First-principles data

Task: estimate the r²SCAN result for BiCuSCl2 (space group Cmcm).
Answer: volume 21.9 Å³ per atom
Experiment gives it a volume of 21.81 Å³/atom (diffraction).

Q: What does PBEsol+U+V give for inverse spinel NiMn2O4 (space group #74) (element: Mn)?
A: The mean U by linear response is 7.61 eV, the mean V to the ligands by linear response is 1.11 eV and the d share of the valence-band top by PBEsol+U+V is 18 %.

Q: What does r²SCANh give for RbLiMoO4 (space group #9)?
A: The energy of formation is -2.29 eV per atom.

Task: estimate the r²SCAN+U+rVV10 result for Cs3Fe2Cl9 (space group #164).
Answer: largest atomic moment 3.98 μB, magnetisation 0.00 T and lead of parallel spins over the best other order -64 meV per magnetic atom
Experimentally, Cs3Fe2Cl9 (P63/mmc) has an ordered moment of 4.23 μB (for Fe, at 1.6 K, by neutron diffraction, on a powder).

Q: What does r²SCAN+rVV10 give for Rb4Tl4ZnTe5 (space group I-4)?
A: The energy of formation is -0.68 eV per atom.

Task: estimate the r²SCAN+rVV10 result for NbTe4 (space group #124).
Answer: energy of formation -0.37 eV per atom

Q: What does rev-vdW-DF2 give for NO3Cl (space group #36)?
A: The density is 1.98 g/cm³ and the energy above competing phases is 33 meV/atom.

Task: estimate the r²SCAN+U result for Li4FeF7 (space group #216).
Answer: density 2.54 g/cm³ and energy above competing phases 21 meV/atom